Simulation summary

ordered Si0.5Ge0.5SSe in P21 was studied in rev-vdW-DF2, where its V/N equals 25.5 Å³/atom.
Within r²SCAN, Ir4Bi3AsS4 in R3 is found to have an isotropic aggregate V_S of 2.705 km s⁻¹ and a θ_D from the mean sound velocity of 335.3 K.
Within r2SCAN+SOC, a neutral Ge vacancy in SrRuGe3 in P63/mmc (30-atom cell) (remark: doubtful: the average over energy may be far from the value at the Fermi level itself, and can even change the other way) is found to have an electronic DOS in a window of about ±0.4 eV centered on the Fermi energy of 0.358 states/eV per atom.
A (110) slab of SrCaAuN in Cmcm (slab thickness = 10.8 Å) was studied in rMS-RPBEl, where its electron affinity equals 2.05 eV.
Ge substituting for Al in Sc2VAlO6 in R3 (1 in 4) was studied in HSEsol, where its theoretical energy gap between occupied and unoccupied states equals 1.617 eV, its total magnetization of the cell equals 9 μ_B and its highest spin magnetic moment among all atomic sites equals 2.205 μ_B.
A (100) film of Ca6GaAl (about 13 Å thick ({110} on the underlying tetragonal axes), with Cd for the outermost Al) was studied in r²SCAN, where its theoretical VBM–CBM gap equals 0.00 eV.
The (001) surface of BaSiO3 in P212121 (18.7 Å film) was studied in PBEsol+D3, where its valence band maximum below the vacuum level equals 4.63 eV.
SrPd4In in F-43m was studied in MS1 (remark: doubtful: it includes the strain energy of another functional's geometry), where its formation energy per atom equals -0.49 eV atom⁻¹.
MnW2B4 in Immm was studied in GGA-PBEsol, where its electronic DOS in a window of about ±0.4 eV centered on the Fermi energy equals 0.456 states/eV per atom, its near-E_F spin polarization equals -0.19 % and its highest spin magnetic moment among all atomic sites equals 1.805 μ_B.
A (100) slab of Ba2MnB2O6 in C2/m (slab thickness = 12.5 Å) was studied in HSE (remark: not the ground state), where its magnetic moment equals 0.45 μ_B/atom.
Within GGA-PBEsol, NiFe in P4/nmm is found to have a magnetic moment of 1.49 μ_B/atom. When Fe0.5Ni0.5 (alloy, Fm-3m) is measured, the saturation moment per atom is 1.69 μB (experimental value quoted from Swartzendruber et al.).
Within MACE-MPA-0 (machine-learned potential), BaIn2Te4 in P4/nbm is found to have a V/N of 40.0 Å³/atom.
A (10-10) thin film of ordered YPt2In0.5Al0.5 (≈8 Å thick, Pt → Co substitution at the outermost Pt sites) was studied in GGA-PBEsol, where its average nearest-neighbor distance ⟨d_NN⟩ equals 2.459 Å, its geometric thickness (center to center of the outermost atoms) equals 5.771 Å and its distance from a substituted site to the nearest host atom in the film equals 2.425 Å.
Within r²SCAN, an isolated sheet of NbMoSe4 in C2/m (1L nanosheet) is found to have a vacuum work function of 5.64 eV.
Within DFT-LDA, Ti substituting for Mg in wurtzite MgTe in P63mc (1 in 24) is found to have a theoretical max. energy gap near E_F of 1.882 eV and a theoretical energy gap between occupied and unoccupied states of 0.399 eV. As measured, undoped MgTe (β, wurtzite, P63mc) has a band gap of 3.49 eV (direct).
A neutral As interstitial in GaAlAs2 in Pm (48-atom cell) was studied in MS-B86bl, where its total magnetization of the cell equals 1 μ_B and its highest spin magnetic moment among all atomic sites equals 0.160 μ_B.